r2SCAN+U predicts that LiCrF4 [P3] has an enthalpy of formation of -3.06 eV atom⁻¹.

an optimally tuned hybrid (PBE-based, with a spin-orbit correction) gives RbLiMoO4 [P213] a theoretical difference between the minimum direct gap and the fundamental gap with the optimally tuned hybrid functional of 0.01 eV.

r2SCAN predicts that Hf<sub>2</sub>VN<sub>3</sub> [Immm, no. 71] has a volume per atom of 11.0 Å³ per atom.

r2SCAN+U predicts that monoclinic sodium nickel dioxide has a site magnetic moment (max.) of 0.99 Bohr magnetons and an energy by which FM order is favored over the best competing order of -4.3 meV per magnetic atom. In the lab, it shows an ordered moment of 1 μB (monoclinic Jahn-Teller distorted layered structure, powder, for Ni, neutron diffraction).

PBE gives tetragonal copper manganese arsenide [P4/nmm, no. 129] (compare: mixture) a PBE band gap of 0.00 eV.

r2SCAN gives CaAu5Si [P4/mmm] a volume per atom of 18.9 Å³ per atom.

r2SCAN predicts that perovskite LiNiH<sub>3</sub> has a H s partial density of states at the Fermi level of 0.043 per eV per atom of any kind.

DD-RSH-CAM with spin-orbit coupling predicts that NaGeB3 [Cm] has a theoretical excess of the smallest direct bandgap over the fundamental bandgap at the DD-RSH-CAM level of 0.24 eV.

r2SCAN gives Ir4BiAs3 [Imm2] an incompressibility of 185 GPa.

r2SCAN+rVV10 predicts that TlAuTe<sub>4</sub> [P2/c, no. 13] has a ρ of 7.42 g/cm^3, an E<sub>hull</sub> (compound itself excluded from the hull) of 64 meV per atom, a cohesive energy of 2.76 eV atom⁻¹ and a Fermi-level density of states of 0.04 per eV per atom.

r2SCAN predicts that SrAgBi [P63/mmc] has a volume per atom of 30.3 Å³ per atom. In experiments on it, the volume is 29.10 Å³/atom (diffraction).

r2SCAN gives ZrNbTc<sub>2</sub> [Fm-3m, no. 225] a volume per atom of 16.7 Å³ per atom.

r2SCAN+U gives Fe<sub>2</sub>O<sub>3</sub> (diiron trioxide) [P2<sub>1</sub>/m, no. 11] a theoretical energy band gap of 1.99 eV. In the lab, Fe2O3 (α, R-3c) shows a band gap of 2.2 eV (pure).

r2SCANh predicts that KMn4AsS3 [Amm2] has a theoretical minimum vertical gap between the valence and conduction bands of 2.30 eV and a ρ of 3.01 g/cm^3.

r2SCAN+rVV10 gives Nd4O4Se3 [Amm2] (remark: 4f moments left out) a magnetization M of 0.00 μB/atom.

r2SCAN gives LiCuRh2Te4 [P-3m1] a magnetization M of 0.00 μB/atom.

r2SCAN predicts that RbEuTa<sub>2</sub>O<sub>7</sub> [P4/mmm, no. 123] has a volume per atom of 15.1 Å³ per atom.

r2SCAN+rVV10 predicts that BiCu2O4 [I41/a] has a ρ of 8.29 g/cm^3, an E<sub>hull</sub> (compound itself excluded from the hull) of -32 meV per atom and a cohesive energy of 4.17 eV atom⁻¹.

r2SCAN gives Gd<sub>3</sub>FeAl<sub>5</sub> [C2/m, no. 12] an enthalpy of formation of -0.46 eV atom⁻¹.

r2SCAN+U gives KFeO<sub>2</sub> (potassium monoferrite) [C2/c, no. 15] a volume per atom of 17.7 Å³ per atom. Experiment gives KFeO2 (Pbca) a volume of 15.55 Å³/atom (diffraction).

r2SCAN+U predicts that LiMn2F6 [Pc] has a G-modulus of 29 GPa and a Young's modulus of 77 GPa.

r2SCAN predicts that Gd4CN2Se [P21/m] (remark: the magnetic order is undecided) has a magnetization M of 0.00 μB/atom.

r2SCAN predicts that ReCoNi<sub>2</sub> [Pmmn, no. 59] (NM calculation) has a ρ of 13.38 g/cm^3, a cohesive energy of 5.31 eV atom⁻¹ and a Fermi-level density of states of 0.80 per eV per atom.

r2SCAN gives W6Co6Si [R-3m] a magnetization M of 0.00 μB/atom.

an independent-particle absorption spectrum (r2SCAN+rVV10, shifted to HSE06's gap) predicts that GeSeS [Pmm2, no. 25] (gap: HSE06, wavelength: 589, thickness: 500) has a theoretical absorption onset offset E<sub>onset</sub> − E<sub>g</sub> of 0.92 eV, a polarization-dependent absorption edge shift of 0.90 eV, an α(589 nm) of 1.45 per μm and a theoretical maximum solar cell efficiency for a film 500 nm thick of 12.3 %.

r2SCAN predicts that V3(BO3)2 [Pnnm] has a magnetization M of 0.00 μB/atom.

r2SCAN0 gives NaMgF<sub>3</sub> (sodium magnesium trifluoride) [R-3c, no. 167] an enthalpy of formation of -3.58 eV atom⁻¹. Experimentally, NaMgF3 (Pnma) has a formation enthalpy of -1716 kJ/mol (298 K).

PBE gives LaNiN [P4<sub>2</sub>/mmc, no. 131] a theoretical energy band gap of 0.00 eV.

r2SCAN gives CoNi<sub>3</sub>Ga [Cmmm, no. 65] a volume per atom of 11.1 Å³ per atom.

r2SCAN gives WBO<sub>3</sub> [R-3c, no. 167] a magnetization M of 0.00 μB/atom.

r2SCAN+U gives KMoO<sub>3</sub> [Pm-3m, no. 221] (remark: the magnetic order is undecided) a site magnetic moment (max.) of 0.68 Bohr magnetons, a μ<sub>0M</sub> of 0.19 T, an absolute value of the spin polarization at E<sub>F</sub> of 94 % and an energy by which FM order is favored over the best competing order of 3 meV per magnetic atom.

r2SCAN predicts that SrCaLa [P-3m1, no. 164] has an enthalpy of formation of 0.02 eV atom⁻¹.